First-principles data

At the MACE-MPA-0+D3(BJ) (machine-learned potential) level, La$_{2}$Si$_{2}$O$_{7}$ [P2$_{1}$/m] shows a mean atomic volume of 14.8 Å3/atom. In experiments on La2Si2O7 (P-1), the volume is 13.17 Å³/atom (diffraction). According to DFT-PBEsol, CrNbCSi [R3m] (at 1.5 GPa) has a total magnetic moment per atom of 0.08 μ_B/atom.